Computed values

1. C₆H₁₄N₄O₄S₂ in P-1, pressurized to 1 GPa: HSE06+D3 calculated VBM–CBM gap 3.61 eV
2. chalcopyrite CuAlS₂, -2% (110) biaxial strain: DFT-r2SCAN a 5.285 angstrom, length of lattice vector c 10.26 angstrom, mass density 3.588 g/cm³, nearest-neighbor distance averaged over all atoms 2.251 angstrom, shortest Cu–X distance (X in the first shell) 2.281 angstrom, maximum first-shell bond length around copper 2.293 angstrom [expt.: unstrained CuAlS2 (I-42d): a = 5.323 Å; unstrained CuAlS2 (chalcopyrite, I-42d): density = 3.47 g/cm³]
3. Au₂HgSiSe₄ in Pmn2₁: DFT-HSE06 calculated VBM–CBM gap 1.35 eV
4. iron cobalt silicide Fe₃CoSi₄ in R3: optB88-vdW (remark: doubtful: it includes the strain energy of another functional's geometry) ΔH_f -0.42 eV atom⁻¹
5. uranium nickel phosphide UNi₂P₂ in P4/nmm: DFT-r2SCAN magnetic moment per atom 0.49 μB per atom
6. HgGeSe in P3m1: r²SCAN+rVV10 (remark: doubtful: two programs disagree under rev-vdW-DF2) length of lattice vector c 5.686 angstrom
7. C₆Br₆ in P2₁/c: r²SCAN+D3(BJ)-ATM CBM effective mass 0.64 m_e
8. BaNa₂SiS₃Se in P1: MACE-MPA-0 (machine-learned potential) modulus of rigidity (Hill average) 13.92 GPa, Hill-averaged Young's modulus 35.65 GPa, Poisson's ratio from the Hill-averaged bulk and shear moduli 0.280, aggregate compressional wave velocity V_P 3.839 km/s, transverse sound velocity v_t of the polycrystalline aggregate 2.121 km/s, Debye temperature from elastic constants 237.7 K
9. SrCa₃Cu₄ intermetallic in P3m1, [1-100] axis strained uniaxially by +2%: DFT-PBEsol average volume per atom 26.9 Å^3/atom
10. Sb₆TeSe₃ in Pm, +1.2% (100) biaxial strain: DFT-PBEsol calculated VBM–CBM gap 0.00 eV
11. Pt5Cu7 in Cm, -3% biaxial strain in the (001) plane: CHGNet 0.3.0 (machine-learned potential) E_strain 9.892 meV/atom, average of the two in-plane principal stresses (tension taken as positive) -3.997 GPa
12. tungsten palladium nickel germanide WPdNi₂Ge₂ in P4mm: PET-OMat-S (machine-learned potential) ΔH_f -0.11 eV atom⁻¹